First-principles data

| Formula | Symmetry | Case | Method | Remark | Result | experiment |
|---|---|---|---|---|---|---|
| beta-manganese monoboride | - | (001) surface plane, 6.1 Å thick layer | DFT (LDA) | doubtful: it includes the strain energy of another functional's geometry | surface energy 3.86 J/m² | - |
| MnP-type platinum monosilicide | - | (100) surface plane, 11.3 Å thick layer | DFT-PBE | - | work function 4.99 eV | PtSi (Pnma): work function 5.4 eV (approximate mid-value of reported values) |
| Na2HCl | - | (11-20) film, parent-cubic {110} orientation, with a thickness of about 7 Å | DFT (LDA) | - | ionization potential 4.99 eV | - |
| delafossite silver aluminium oxide | R-3m | (11-20) surface plane, 5.8 Å thick layer | DFT-PBE | - | surface energy 1.03 J/m² | - |
| InGa2Al3P5N | Cm | - | SCAN | - | energy of mixing from InGa2Al3P6 and InGa2Al3N6 in the P1 structure 109.2 meV/atom | - |
| zircon (ZrSiO4) | - | (100) surface plane, 9.9 Å thick layer | DFT-PBEsol | - | electron affinity 3.25 eV | - |
| MoGeSi | I4mm | (110) surface plane, 11.5 Å thick layer | BLYP | doubtful: it includes the strain energy of another functional's geometry | surface energy 1.23 J/m² | - |
| Zn2Cd3S4Te | I-4m2 | - | AM05 | doubtful: the pseudopotential, basis or grid may have caused an error | volume 24.9 Å³ per atom | - |
| ZrWAl6 | C2/m | Sn substituting for Al (next to 8 Al, 2 W and 2 Zr), under +1% of biaxial strain in the (001) plane ({101} on the underlying tetragonal axes), 2.78% Sn | DFT-PBEsol | - | density of states within about 0.4 eV of the Fermi level 0.315 states/eV per atom | - |
| HfTaSe4 | C2/m | sheet, 4-layer | DFT (LDA) | - | work function 4.97 eV | - |
| ScZnAlO4 | R3m | - | DFT-r2SCAN | doubtful | hole mass (harmonic mean over directions) 1.816 m_e | - |
| rutile hafnium dioxide | - | (001) surface plane, 4.8 Å thick layer | HSE03 | - | ionization potential 5.64 eV | - |
| ordered KBr0.5I0.5 | P4/mmm | (110) surface plane, 14.8 Å thick layer | DFT-PBE | - | surface energy 0.12 J/m² | - |
| scheelite-type hafnium germanate | - | (001) surface plane, 7.9 Å thick layer | MACE-MPA-0 (machine-learned potential) | - | surface energy 0.89 J/m² | - |
| ordered Ta0.4Nb0.6N | Amm2 | - | DFT-PBE | - | density of states within about 0.4 eV of the Fermi level 0.098 states/eV per atom | - |
| Pt | Fm-3m | - | DFT (LDA) | - | density of states within about 0.4 eV of the Fermi level 1.542 states/eV per atom | - |
| ZB indium monophosphide | - | (110) surface plane, 8.4 Å thick layer | DFT-PBE | - | electron affinity 4.03 eV | electron affinity 4.4 eV ((110) face, derived from the photoelectric threshold) |
| calcium difluoride | Pnma | (010) surface plane, 7.3 Å thick layer | HSE06@PBE | - | theoretical band gap 8.65 eV | bulk CaF2 (Fm-3m): band gap 12.0 eV (approximate value) |
| GaAlO3 | R3c | - | GW (G0W0@PBE) | - | theoretical band gap 6.16 eV | GaAlO3 (alloy, R-3c): band gap 6.45 eV (film, XPS energy-loss onset) |
| InBP2 | R3m | - | WC | - | volume 18.2 Å³ per atom | - |
| BAlP2 | R3m | (11-20) surface plane, 7.0 Å thick layer | revTPSS | - | ionization potential 5.41 eV | - |
| RhTaO4 | I41md | (110) surface, 9.5 Å film | DFT-r2SCAN | - | ionization potential 6.78 eV | - |
| GeSSe | P3m1 | sheet, 3-layer | DFT-HSE06 | - | theoretical band gap 0.45 eV | - |
| aluminum trichloride | C2/m | sheet, 1-layer slab | optB88-vdW | - | mean electron effective mass 1.68 electron masses | - |
| C11b niobium disilicide | - | neutral Si vacancy defect, 27-atom simulation cell, Si-rich chemical potentials | PET-OMAD-S (machine-learned potential) | - | formation energy 2.72 eV | - |
| Al2B4P5N | C222 | - | DFT-r2SCAN | - | mean distance from P to its 2 nearest neighbours 2.003 Å | - |
| Cd2AsBr | P3m1 | - | DFT-PBE | - | theoretical band gap 0.00 eV | - |
| Pt3Sn | Cmmm | biaxially strained by -1.5% in the (110) plane | DFT-PBEsol | - | density of states within about 0.4 eV of the Fermi level 0.313 states/eV per atom | - |
| simple cubic germanium | Pm-3m | - | WC | - | theoretical band gap 0.00 eV | - |
| InGaTe2 | R-3m | Cd substituting for In, 1 in 7 | optB88-vdW | - | density of states within about 0.4 eV of the Fermi level 0.396 states/eV per atom | - |
| GaAl2NAs2 | Imm2 | - | DFT-PBE | - | density of states within about 0.2 eV of the Fermi level 0.027 states/eV per atom | - |
| ordered W0.5Mo0.5S2 | Cm | - | PBE+D3(BJ) | - | theoretical band gap 0.83 eV | W0.5Mo0.5S2 (alloy, P63/mmc): band gap 1.4 eV (photoluminescence at ambient conditions) |